{"formula": "Rb9Mn2Se4Br5", "sg": "I4/mmm, tetragonal", "xc": "r2SCAN+rVV10", "magnetic moment [μB/atom]": 0.0}
{"formula": "CoPt3", "sg": "Pm-3m, cubic", "xc": "PBE", "cell volume per atom [Å3/atom]": 15, "observed": "volume 14.06 Å³/atom (diffraction)"}
{"formula": "MnZnSb", "sg": "P21/m", "xc": "r2SCAN", "heat of formation [eV/atom]": -0.1}
{"formula": "BPO4", "sg": "C2221, orthorhombic", "xc": "G0W0 from r2SCAN", "theoretical difference between the direct and fundamental G0W0 band gaps without excitonic effects [eV]": 0.00}
{"formula": "Eu3BeON2", "sg": "P4/mmm, tetragonal", "xc": "r2SCAN", "cell volume per atom [Å3/atom]": 16}
{"formula": "LuCuB5O10", "sg": "Ibam, orthorhombic", "xc": "r2SCAN", "cell volume per atom [Å3/atom]": 10, "observed": "LuCuB5O10 (Iba2): volume 9.70 Å³/atom (diffraction)"}
{"formula": "KCuF4", "sg": "I4/mcm, tetragonal", "xc": "HSE06", "cell volume per atom [Å3/atom]": 16}
{"formula": "Na2RuTaO6", "sg": "P21/c", "xc": "r2SCAN+rVV10", "cell volume per atom [Å3/atom]": 11}
{"formula": "ordered InAs0.25P0.75", "sg": "I-42m, tetragonal", "xc": "r2SCAN", "magnetic moment [μB/atom]": 0.0}
{"formula": "CeFe8Co4", "sg": "I4/mmm", "xc": "r2SCAN", "heat of formation [eV/atom]": -0.1}
{"formula": "Eu2AlTaO6", "sg": "I4/m, tetragonal", "xc": "PBE", "maximum local moment m_max [Bohr magnetons]": 6.67, "saturation magnetization [T]": 1.36, "min(E_non-FM) − EFM [meV per magnetic atom]": 1}
{"formula": "TiNbSe4", "sg": "R3m, rhombohedral", "xc": "r2SCAN+rVV10", "remark": "the magnetic order is undecided", "magnetic moment [μB/atom]": 0.1}
{"formula": "BeAlBO4", "sg": "R3, rhombohedral", "xc": "HSE06", "heat of formation [eV/atom]": -2.8}
{"formula": "Lu2NbO5(OH)", "sg": "P2/c", "case": "start: r²SCAN", "xc": "GW (G0W0 from r2SCAN)", "theoretical VBM–CBM gap [eV]": 5.9}
{"formula": "ZnCo2Se4", "sg": "Fd-3m", "xc": "r2SCAN", "mass per unit volume [g/cm³]": 6.41, "signed distance to the hull of all other phases (positive above) [meV atom⁻¹]": 24, "cohesive energy (E_coh) [eV/atom]": 3.47}
{"formula": "KTi2VO6", "sg": "C2/m, monoclinic", "xc": "r2SCAN+rVV10", "mass per unit volume [g/cm³]": 3.59, "signed distance to the hull of all other phases (positive above) [meV atom⁻¹]": 12, "cohesive energy (E_coh) [eV/atom]": 6.31}
{"formula": "Li2Au2P2S6", "sg": "C2/m, monoclinic", "xc": "optB86b-vdW", "cell volume per atom [Å3/atom]": 21}
{"formula": "Mn3Co6Sn2As", "sg": "Immm, orthorhombic", "xc": "r2SCAN", "maximum local moment m_max [Bohr magnetons]": 3.42, "saturation magnetization [T]": 1.23, "spin polarization ratio at the Fermi energy (absolute value) [%]": 73, "min(E_non-FM) − EFM [meV per magnetic atom]": 114}
{"formula": "CdS", "sg": "R3m", "xc": "PBE", "mass per unit volume [g/cm³]": 5.29, "cohesive energy (E_coh) [eV/atom]": 2.38, "observed": "CdS (P63mc): cohesive energy 2.84 eV per atom (heats of formation); CdS (hexagonal, P63mc): density 4.8 g/cm³"}
{"formula": "zinc blende CoO", "sg": "F-43m, cubic", "xc": "PBE+U", "magnetic moment [μB/atom]": 0.0}
{"formula": "Hf2ZrO6", "sg": "P-62m, hexagonal", "xc": "HSE06", "theoretical smallest direct band-gap energy Eg,dir [eV]": 3.61}
{"formula": "Rb2FeO4", "sg": "Pnma, orthorhombic", "xc": "r2SCAN+U", "mass per unit volume [g/cm³]": 3.78, "signed distance to the hull of all other phases (positive above) [meV atom⁻¹]": 54}
{"formula": "Na3P2S6Cl", "sg": "P1, triclinic", "xc": "HSE06", "theoretical smallest direct band-gap energy Eg,dir [eV]": 3.56}
{"formula": "eta-Mn3N2", "xc": "r2SCAN", "magnetic moment [μB/atom]": 0.0}